1. Ge₂SnTiO₆ (#123): AM05+U electron effective mass m* 0.29 m0
2. WMo₂S₆ (#8), +1.5% (001) biaxial strain: vdW-DF2 harmonic average of the effective mass of holes over crystal directions 0.737 m0
3. C15 ThIr₂: MACE-MPA-0 (machine-learned potential) mean atomic volume 19.1 Å3/atom; vs observed: volume = 18.60 Å³/atom (diffraction)
4. PdSi (palladium monosilicide) (#129): DFT-PBEsol D(E) averaged from about 0.2 eV below to about 0.2 eV above EF 0.246 states/eV per atom, avg. Fermi velocity vF 7.304 10⁵ m/s
5. ordered MoS₀.₅Se₁.₅ (#156): PBE+D3(BJ) energy relative to the P6̄m2 ordering -2.653 meV per atom
6. CoFe (#65), at 4 GPa: DFT-PBEsol lattice parameter a 2.760 Å, cell length b 3.954 Å, lattice constant c 3.918 Å, theoretical density 8.915 g/cm3, average nearest-neighbor distance 2.396 Å, smallest first-neighbour distance of iron 2.396 Å; vs observed: CoFe (wairauite, Pm-3m) at ambient pressure: density = 8.23 g/cm³ (calculated from X-ray cell)
7. KNaSn₇ (#156), keeping the KNaPb₇ lattice: DFT-PBE average nearest-neighbor distance 3.344 Å, mean first-shell distance ⟨R⟩ for the Sn site 3.396 Å
8. NaBr (sodium bromide) (#194), initial symmetry P6̄2m: revPBE θD from the mean sound velocity 186.4 K; vs observed: NaBr (NaCl structure, Fm-3m): Debye temperature = 224 K (298 K, from elastic constants)
9. Sb3Al4P4As3 (R3m): MACE-MPA-0 (machine-learned potential) (remark: without LO-TO splitting) highest Γ-point phonon frequency 434 1/cm
10. MgI2 (R-3m), +1.5% biaxial strain in the (0001) plane: PBE+D3(BJ) lattice parameter a 4.186 Å, lattice constant c 20.38 Å, theoretical density 4.481 g/cm3, average nearest-neighbor distance 2.929 Å, smallest first-neighbour distance of iodine 2.929 Å, longest center-to-vertex distance in the I coordination polyhedron 2.929 Å; vs observed: unstrained MgI2 (P-3m1): density = 4.4 g/cm³
11. Ag₂PbGeTe₄ (#40), -2.4% (001) biaxial strain: TPSS harmonic average of the effective mass of holes over crystal directions 0.201 m0, energy relative to the unstrained structure 4.300 meV per atom, average in-plane stress (σxx + σyy)/2 (tensile > 0) -0.860 GPa
12. ordered Hf₀.₇₅Zr₀.₂₅O₂ (#111): revTPSS mean atomic volume 11.1 Å3/atom
13. ordered Hf₀.₃₇₅Ti₀.₆₂₅Si (#25): DFT-PBEsol D(E) averaged from about 0.4 eV below to about 0.4 eV above EF 0.525 states/eV per atom
14. ordered AlP₀.₅As₀.₂₅Sb₀.₂₅ (#160): DFT-PBE electron effective mass m* 0.34 m0
15. PtNi4Zn5 (C2/m), +3% uniaxial strain along [100]: DFT-PBE (remark: doubtful: it includes the strain energy of another functional's geometry) energy relative to the unstrained structure -0.381 meV per atom
16. AsNbSe2Te2 (P-6m2): DFT-PBEsol D(E) averaged from about 0.2 eV below to about 0.2 eV above EF 0.700 states/eV per atom
17. Cd5S2Se2Te (Imm2): DFT (LDA) (remark: doubtful) harmonic average of the effective mass of holes over crystal directions 0.434 m0
18. Mg2VO4 (Fd-3m), spins ferromagnetic: DFT-PBEsol mean atomic volume 10.4 Å3/atom
19. BiCrS₂Br₂ (#25), uniaxially strained by +3.6% along [010], zero transverse strain: vdW-DF2 net magnetization 0.50 μB/atom
20. beta-antimony dioxide, uniaxial strain ∥ [100]: +3%: DFT-PBEsol lowest optical-branch frequency at the BZ center (negative for an imaginary mode) 76.32 1/cm
21. TiGe (F-43m), on the lattice of SnGe: DFT-PBE computed bandgap 0.37 eV
22. alpha-disodium molybdate: PBE0@PBE computed Eg (direct) 6.939 eV; vs observed: optical gap = 4.57 eV (absorption edge from [F(R)hv]^2 plot, UV-Vis diffuse reflectance)
23. CdCoSe₂ (#160): DFT-r2SCAN D(E) averaged from about 0.2 eV below to about 0.2 eV above EF 0.204 states/eV per atom, avg. Fermi velocity vF 1.935 10⁵ m/s, spin polarization around the Fermi energy -26.96 %, largest local magnetic moment (spin contribution) 2.415 Bohr magnetons
24. CoCdB2 (Amm2), at 2.5 GPa: DFT-PBEsol mean atomic volume 10.5 Å3/atom